Calculated properties

PBE+D3(BJ) gives HfSSe (space group P2/m) a bulk elastic modulus of 38 GPa.
DFT (PBEsol) gives Mn₂ZnCoGe₂ (space group No. 187) a volume of 12.6 Å^3/atom.
DFT (PBEsol) predicts that W₃Nb₂ (space group No. 139) has a crystal density of 15.01 g/cc, a mean nearest-neighbour (NN) spacing of 2.755 Å, a unit-cell parameter a of 3.188 Å, a length of lattice vector c of 16.05 Å and a mean bond length between the Nb site and its 8 nearest neighbours of 2.789 Å.
DFT (PBE) gives NdRh₂As₂ (space group No. 129) a volume of 18.5 Å^3/atom.
DFT (PBE) gives CsCaBr2I (space group Pmma) a formation energy of -1.96 eV atom⁻¹.
GW (G0W0@LDA) gives rutile HfO₂ a calculated minimum vertical band gap of 5.857 eV. In the lab, HfO2 (phase not stated) shows a smallest direct gap of 5.9 eV.
revPBE gives Pb₆S₅Se (space group No. 12) (remark: doubtful) a hole effective mass (harmonic mean over directions) of 0.144 m_0.
DFT (PBEsol) gives Sc₂In₂GaN₅ (space group No. 160) (+2% uniaxial strain along [0001]) a m_e* of 0.35 m_0.
DFT (PBEsol) predicts that Sc₄AlInN₆ (space group No. 12) (-1% uniaxial strain along [010]) has a distance from N to its farthest first-shell neighbor of 2.402 Å and a ⟨ε_⊥⟩ of 0.211 %.
DFT-LDA gives TaMn₂ (space group No. 194) (+0.8% biaxial strain in the (0001) plane) a N(E) within ~0.4 eV of E_F of 1.453 states/eV per atom.
DFT (PBE) predicts that VHfCN (space group P4/mmm) (+2% biaxial strain in the (001) plane) has a N(E) within ~0.2 eV of E_F of 0.738 states/eV per atom, a mean Fermi speed of 3.667 10⁵ m/s and a mean biaxial stress (tension positive) of 9.810 GPa.
SCAN gives TaNb2C3 (space group R32) (-1.5% uniaxial strain along [0001]) a N(E) within ~0.2 eV of E_F of 0.754 states/eV per atom.
r2SCAN+rVV10 gives MoReSSe₃ (space group No. 156) a calculated band gap of 0.00 eV.
DFT (PBE) gives a 2D sheet of GeGaSbTe₄ (+1.2% biaxial strain in its plane) (remark: doubtful: the gap is so narrow that the bands may be crossed or inverted) a calculated band gap of 0.07 eV.
DFT-LDA gives high-temperature Ru₂Ge₃ (+0.75% biaxial strain in the (001) plane) (remark: doubtful: the gap is so narrow that the bands may be inverted) a hole effective mass (harmonic mean over directions) of 0.282 m_0.
GW (G0W0@PBE) predicts that AlN (space group F-43m) has a calculated minimum vertical band gap of 5.589 eV. In experiments on AlN (F-43m), the smallest direct gap is 5.93 eV (film, spectroscopic ellipsometry).
DFT (r2SCAN) predicts that GaAlNP (space group Cm) (+1.6% biaxial strain in the (001) plane, other dimensions held) has a ΔE vs. the undeformed cell of 6.712 meV per atom and a mean biaxial stress (tension positive) of 4.391 GPa.
DFT-LDA gives Co2PdNi (space group Cmmm) (remark: doubtful: it includes the strain energy of another functional's geometry) a formation energy of 0.11 eV atom⁻¹.
DFT (PBE) predicts that BaCaZr₂O₆ (space group No. 38) has a crystal density of 5.149 g/cc, a mean nearest-neighbour (NN) spacing of 2.161 Å, a unit-cell parameter a of 8.327 Å, a lattice parameter b of 5.885 Å, a length of lattice vector c of 6.000 Å and a mean bond length between the Ca site and its 12 nearest neighbours of 2.933 Å.
PET-OMat-S (machine-learned potential) gives ScNbCo₂Bi₂ (space group No. 160) a lowest ω_opt(Γ) (< 0 if imaginary) of 92.93 1/cm.
DFT (PBEsol) gives MgPb2S2Se (space group P3m1) a lowest ω_opt(Γ) (< 0 if imaginary) of -27.05 1/cm, an average electronic part of the relative permittivity of 7.281 and a n_∞ (orientational average) of 2.698.
revPBE gives ZrSi5N8 (space group Pm) (remark: doubtful: it includes the strain energy of another functional's geometry) a formation energy of -0.81 eV atom⁻¹.
PET-MAD-S 1.6 (machine-learned potential) gives Ni₂AuSn (space group No. 63) (+2.4% biaxial strain in the (001) plane) a ΔE vs. the undeformed cell of 9.380 meV per atom and a mean biaxial stress (tension positive) of 4.092 GPa.
Stillinger-Weber (force field) gives Zn₃SSeTe (space group No. 156) (+3% biaxial strain in the (11-20) plane, other dimensions held) a ΔE vs. the undeformed cell of 24.47 meV per atom and a mean biaxial stress (tension positive) of 4.980 GPa.